MoCs₁₀As₁₄O₃SI₂ (P1) by r2SCAN+rVV10 => V/N 36.4 Å^3/atom
Rh2Sn6Ge (P-3m1) by DFT-r2SCAN => V/N 25.4 Å^3/atom
RePb₂O₄ (Pbam) by DFT-r2SCAN => V/N 16.1 Å^3/atom
FeMoO4F (C2/c) by DFT-r2SCAN => V/N 15.2 Å^3/atom
AlNa₂IO₆ (R3) by r2SCAN+rVV10 => V/N 11.6 Å^3/atom
RuSr₂O₅ (P2₁/c) by DFT-HSE06 => V/N 14.8 Å^3/atom
CaV3O8 (C2/m) by DFT-HSE06 => V/N 13.4 Å^3/atom
Be₂V (Fd3̄m) by DFT-r2SCAN => V/N 9.6 Å^3/atom
HfSc₂Si (P4₂/n) by DFT-r2SCAN => V/N 20.8 Å^3/atom
La₂Te₃ (I4̄2d), no spin by r2SCAN+rVV10 => V/N 33.8 Å^3/atom
Pt₂HgSe₃ (P3̄m1) by DFT-r2SCAN => V/N 21.5 Å^3/atom [experiment: Pt2HgSe3 (C2/m): volume = 23.82 Å³/atom (diffraction)]
SnZr₆Si₂ (I4/mcm) by DFT-r2SCAN => V/N 20.5 Å^3/atom
Ga3S7 (Cc) by r2SCAN+rVV10 => V/N 23.3 Å^3/atom
CdMg₃S₄ (P4̄3m) by DFT-r2SCAN => V/N 23.3 Å^3/atom
CoAl3 (C2/m) by DFT-r2SCAN => V/N 14.2 Å^3/atom
HfCaGe₂ (P2₁/m) by DFT-r2SCAN => V/N 21.6 Å^3/atom